CdZnSSe (space group P3m1) was studied in r2SCAN, where its lowest optical phonon at the zone centre (negative if imaginary) equals 28.33 cm⁻¹.
Fe$_{3}$CoS$_{2}$Se$_{2}$ (space group Pm) was studied in PET-OMat-S (machine-learned potential), where its bulk modulus equals 120 GPa.
Ge4SSe3 (space group Pm) (+2% biaxial strain in the (001) plane) was studied in rev-vdW-DF2, where its longest distance from S to its first shell of neighbours equals 2.525 Å and its strain normal to the (001) plane equals -0.841 %.
CuAsO$_{2}$ (space group Immm) (under 4 GPa) was studied in PBE, where its enthalpy relative to the P3m1 structure equals -93.47 meV/atom.
Within PBEsol, wurtzite LiCl (-0.8% equibiaxial strain in (0001)) (remark: without LO-TO splitting) is found to have a highest zone-center phonon frequency of 387 cm-1. In the lab, LiCl (Fm-3m) shows a highest zone-centre phonon of 201 cm⁻¹ (film, far-infrared transmission).
TiNb$_{2}$MoCo$_{8}$ (space group P$\bar{4}$m2) was studied in MACE-MPA-0 (machine-learned potential), where its formation energy equals -0.14 eV/atom.
AlVO4 (space group I41/a) was studied in HSE06, where its computed band gap equals 3.35 eV.
Within PBE, Zr$_{3}$Hf$_{3}$N$_{8}$ (space group Imm2) is found to have a volume of 13.6 Å³/atom.
HgZnO2 (space group P3m1) was studied in HSE06+D3(BJ), where its computed smallest direct gap equals 0.393 eV.
h-WO$_{3}$ (space group P6/mmm) was studied in PET-OMat-S (machine-learned potential), where its volume equals 15.7 Å³/atom. In the lab, it shows a volume of 14.99 Å³/atom (diffraction).
A 2D form of Ge$_{2}$NI was studied in PW91, where its electron affinity equals 4.30 eV.
SrZrNi$_{4}$Si$_{4}$ (space group P4mm) was studied in SevenNet-l3i5 (machine-learned potential), where its shear modulus (Hill average) equals 38.78 GPa, its Young's modulus (Hill average) equals 103.4 GPa, its elastic constant C11 equals 167.8 GPa, its elastic constant C12 equals 61.55 GPa, its elastic constant C13 equals 88.19 GPa and its elastic constant C33 equals 119.6 GPa.
rock-salt InP was studied in PBEsol, where its formation energy equals -0.03 eV/atom. In the lab, InP (F-43m) shows a formation enthalpy of -88.7 kJ/mol (298 K).
Within LDA, Fe$_{2}$PtNi (space group P3m1) is found to have a density of states within about 0.2 eV of the Fermi level of 1.072 states/eV per atom, a mean Fermi velocity of 2.722 10⁵ m/s, a spin polarisation near the Fermi level of -60.03 % and a largest spin moment on one atom of 2.615 μB.
Within optB88-vdW, B2 RuSi (+2% equibiaxial strain in (001)) is found to have a lowest optical phonon at the zone centre (negative if imaginary) of 164.7 cm⁻¹.
ScAlBN$_{3}$ (space group P3m1) was studied in PET-OMat-S (machine-learned potential) (remark: without LO-TO splitting), where its highest zone-center phonon frequency equals 1158 cm-1.
Within r2SCAN, NbW$_{3}$Se$_{8}$ (space group Pmm2) (-1% equibiaxial strain in (010)) is found to have a computed band gap of 0.00 eV.
Within r2SCAN+rVV10, SnMoS2Se2 (space group P3m1) (+1.5% biaxial strain in the (0001) plane) is found to have a density of states within about 0.4 eV of the Fermi level of 0.171 states/eV per atom, an energy relative to the unstrained cell of 5.353 meV/atom and a mean in-plane stress, positive in tension of 2.703 GPa.
Within vdW-DF2, trigonal Te (space group P3$_{2}$21) (-1.5% equibiaxial strain in (0001)) (remark: doubtful: it relaxed to a cell whose proportions differ from the given one's by over 8%) is found to have a lowest optical phonon at the zone centre (negative if imaginary) of 68.41 cm⁻¹.
chalcopyrite CuGaSe2 (space group I-42d) (-0.5% uniaxial strain along [110]) was studied in PBEsol, where its energy relative to the unstrained cell equals 0.143 meV/atom and its uniaxial stress, positive in tension equals -0.431 GPa.
Within PW91, SnGe$_{2}$O$_{6}$ (space group C2) is found to have a computed band gap of 2.73 eV.
Ti2Si3C3Sn2 (space group R3m) was studied in PBEsol, where its density of states within about 0.2 eV of the Fermi level equals 0.470 states/eV per atom.
Within PBEsol, MnCo$_{3}$ (space group P4/mmm) (-1% equibiaxial strain in (001)) is found to have a lattice constant a of 2.753 Å, a lattice constant c of 5.790 Å, a density of 8.769 g/cm³, a mean distance to the nearest neighbour of 2.417 Å, a shortest distance from Co to its first shell of neighbours of 2.409 Å and a longest distance from Co to its first shell of neighbours of 2.443 Å.
Cd$_{5}$S$_{4}$Se (space group R3m) (-0.8% equibiaxial strain in (10$\bar{1}$0)) was studied in Stillinger-Weber (force field), where its energy relative to the unstrained cell equals 1.317 meV/atom and its mean in-plane stress, positive in tension equals -1.051 GPa.
Within PBE, NbTi$_{2}$O$_{6}$ (space group C222) is found to have a net magnetic moment of 0.10 μB/atom.
Within SCAN, a 2D form of ZrS$_{2}$ (+0.75% uniaxial strain along the shortest lattice vector) is found to have a computed smallest direct gap of 1.991 eV.
Mg$_{14}$SiAs (space group Amm2) was studied in r2SCAN, where its density of states within about 0.4 eV of the Fermi level equals 0.389 states/eV per atom.
Within B3LYP, Ge$_{3}$Si (space group R3m) ([0001], [11$\bar{2}$0] shear strain component = +2.4%) is found to have a computed band gap of 1.26 eV.
Within PBEsol, a 2D form of MnCl$_{2}$ (remark: not the ground state) is found to have a mean in-plane Young's modulus of the sheet of 32.90 N/m and a largest spin moment on one atom of 4.327 μB.
CeC$_{3}$O$_{6}$H$_{3}$ (space group R3m) (-1% equibiaxial strain in (0001)) was studied in MACE-MPA-0 (machine-learned potential), where its volume equals 10.5 Å³/atom. In the lab, unstrained CeC3O6H3 (R3m) shows a volume of 10.49 Å³/atom (296 K, diffraction).
GeBi$_{2}$Sb$_{2}$Te$_{7}$ (space group P$\bar{3}$m1) (+2% equibiaxial strain in (0001)) was studied in rev-vdW-DF2, where its computed smallest direct gap equals 0.201 eV.
GeSc2Te4 (space group Cmme) was studied in PET-OMAD-S (machine-learned potential), where its bulk modulus equals 48 GPa.